Simulation summary

| formula | symmetry | case | functional | result | measured |
|---|---|---|---|---|---|
| Y2Hf2HO | P-4m2 | (102) surface | DFT-PBE | specific surface energy 1.03 J/m2 | - |
| rhombohedral ordered Na<sub>0.5</sub>Li<sub>0.5</sub>H | R-3m | - | r2SCAN+U ΔSCF | Eu²⁺ Stokes shift 0.38 eV; depth of the Eu²⁺ 5d level below the conduction band minimum 2.35 eV | - |
| CsIr2AsP | I4mm | - | DFT-PBE | mean atomic volume 23.8 Å^3/atom | - |
| tetragonal Bi<sub>2</sub>NF<sub>3</sub> | P-4m2 | - | r2SCAN+rVV10 | density 9.15 g cm⁻³; signed distance to the hull of all other phases (positive above) 296 meV per atom; cohesive energy per atom 3.58 eV atom⁻¹ | - |
| MoO2Cl2 | P21 | - | DFT-HSE06 | calculated minimum direct energy gap 3.06 eV | - |
| tetragonal ErNi2Ge2 | I4/mmm | - | DFT-r2SCAN | E<sub>form</sub> -0.70 eV atom⁻¹ | - |
| orthorhombic K<sub>2</sub>SbF<sub>5</sub> | Cmcm | - | DFT-r2SCAN | hole self-trapping energy 1.45 eV; ε<sub>STH</sub> − ε<sub>VBM</sub> 3.19 eV | - |
| cubic LiPt<sub>2</sub>Sn | Fm-3m | (110) surface plane | DFT-PBE | work function 4.32 eV | - |
| tetragonal GdOI | P4/nmm | - | r2SCAN+rVV10 | density 6.90 g cm⁻³; signed distance to the hull of all other phases (positive above) -192 meV per atom; cohesive energy per atom 5.86 eV atom⁻¹ | - |
| monoclinic Nb<sub>2</sub>TcRhAs<sub>2</sub> | P2<sub>1</sub>/m | (210) surface plane | PET-MAD (on structures that it relaxed, not DFT) | dissociative adsorption barrier of gas-phase N<sub>2</sub> (MLIP, on MLIP-relaxed structures) 0.00 eV; energy barrier for N<sub>2</sub>(ads) dissociation from a machine learning force field (MLFF), with structures optimised by the same model 0.85 eV | - |
| hexagonal Mg<sub>6</sub>TlIn<sub>2</sub> | P-62m | - | DFT-r2SCAN | mean atomic volume 22.6 Å^3/atom | - |
| +0.3% strained GaP with Mg doping of 2 × 10¹⁶ cm⁻³ | - | - | VASP (r2SCAN) | E<sub>b</sub> 47.8 meV; r<sub>rms</sub> 2.41 nm; freeze-out temperature 126 K | - |
| monoclinic CdP<sub>2</sub>O<sub>6</sub> | C2/c | - | r2SCAN+rVV10 | density 3.75 g cm⁻³; signed distance to the hull of all other phases (positive above) 59 meV per atom; cohesive energy per atom 4.99 eV atom⁻¹ | CdP2O6 (orthorhombic, P212121): density 3.88 g/cm³ (X-ray diffraction) |
| Ruddlesden-Popper SrLa<sub>2</sub>Al<sub>2</sub>O<sub>7</sub> | - | gap: HSE06, wavelength: 589, thickness: 500 | an independent-particle absorption spectrum (r2SCAN, shifted to HSE06's gap) | calculated absorption onset relative to the band gap 1.12 eV; polarization anisotropy of the absorption onset 0.86 eV; α at λ = 589 nm 0.00 per μm; maximum theoretical power conversion efficiency (PCE) of a solar absorber layer 500 nm thick 0.0 %; real refractive index (589 nm) 1.98; birefringence at a wavelength of 589 nm 0.026 | - |
| tetragonal Pt<sub>6</sub>Bi<sub>2</sub>P | I4/mmm | (001) surface plane | PET-MAD, on a structure that it relaxed and DFT didn't | ΔE<sub>ads</sub> of C* (MLFF energy, MLFF-optimised geometry) 3.25 eV; MLIP adsorption energy of CH<sub>3</sub> (MLIP-relaxed structure) 0.58 eV; adsorption energy difference E<sub>ads</sub>(C) − E<sub>ads</sub>(CH<sub>3</sub>) from MLIP relaxations 2.68 eV | - |
| orthorhombic Cu<sub>3</sub>NbTe<sub>2</sub>S<sub>2</sub> | Cmm2 | - | DFT-r2SCAN | calculated energy band gap 1.19 eV | - |
| monoclinic Cd<sub>4</sub>PCl<sub>5</sub> | C2/m | - | r2SCAN+rVV10 | mean atomic volume 23.5 Å^3/atom | - |
| cubic La<sub>2</sub>Ti<sub>2</sub>O<sub>7</sub> | Fd-3m | - | DFT (LDA) | calculated energy band gap 2.92 eV | La2Ti2O7 (monoclinic perovskite, P21): band gap 3.8 eV |
| CuI with Li impurities at 10^18.5 cm⁻³, grown at 200 °C under conditions corresponding to 0.7 on a scale from anion-poor (0) to anion-rich (1) | - | - | VASP (PBEsol with hybrid band edges) | log₁₀(p/cm⁻³) 18.55; acceptor energy level 0.150 eV; log10 of the compensating charge density in e/cm³ 16.49; solute supersaturation Δμ -0.250 eV | - |
| wurtzite GaP | P6<sub>3</sub>mc | - | r2SCAN+rVV10 | mean atomic volume 20.1 Å^3/atom | GaP (F-43m): volume 20.24 Å³/atom (diffraction) |
| Y5Sn3 | P63/mcm | (0001) surface | DFT-r2SCAN | specific surface energy 1.05 J/m2 | - |
| tetragonal ThFe<sub>2</sub>Si<sub>2</sub> | I4/mmm | (103) surface plane, without spin polarization | DFT-PBE | specific surface energy 1.81 J/m2 | - |
| periclase (MgO) | - | gap: G0W0, wavelength: 589, thickness: 500 | r2SCAN with independent particles and G0W0's gap, at long wavelengths | long-wavelength refractive index (IPA) 1.63; Δn(ω→0) in the IPA 0.000 | refractive index 1.736 (mean index) |
| rhombohedral Ca<sub>2</sub>TeI<sub>2</sub> | R-3m | - | r2SCAN+rVV10 | mean atomic volume 36.9 Å^3/atom | - |